At the LDA level, orthorhombic GaAl2Sb3 (C222) shows a volume of 28.2 Å³/atom.

At the GGA-PBEsol level, tetragonal BaHfN2 (P4/nmm) shows a volume of 17.7 Å³/atom.

At the PET-MAD-S 1.6 (machine-learned potential) level, černýite (CCdTS) shows a volume of 21.2 Å³/atom.

According to HSE06, α-cristobalite silicon dioxide (+1% axial strain in the [001] direction) has a volume of 15.3 Å³/atom. When unstrained SiO2 (P41212) is measured, the volume is 14.11 Å³/atom (10 K, diffraction).

At the GGA-PBEsol level, GaAlBP3 (P3m1) (+0.75% biaxial strain in the (0001) plane) shows a volume of 17.5 Å³/atom.

At the HSE06 level, cubic boron nitride (BN) (F-43m) (+2.4% axial strain in the [001] direction) shows a volume of 5.9 Å³/atom. As measured, unstrained BN (F-43m) has a volume of 5.91 Å³/atom (diffraction).

At the HSE12 level, HgIn2TeSe3 (Cm) shows a volume of 31.1 Å³/atom.

At the GGA-PBEsol level, KInS2 (I-4m2) shows a volume of 25.5 Å³/atom. As measured, KInS2 (C2/c) has a volume of 27.91 Å³/atom (diffraction).

According to BEEF-vdW, orthorhombic NbWIrCu (Pmm2) has a volume of 15.2 Å³/atom.

At the r2SCAN+D3(BJ)-ATM level, YFI2 (P63/mmc) (+3% biaxial strain in the (11-20) plane) shows a volume of 29.7 Å³/atom.

According to TM, orthorhombic CdBe3S3Se (Pmm2) (+1.5% axial strain in the [100] direction) has a volume of 17.3 Å³/atom.

According to HSE06, rhombohedral NaFeS3 (R-3) ((0001)-plane biaxial strain: +2%) has a volume of 19.5 Å³/atom.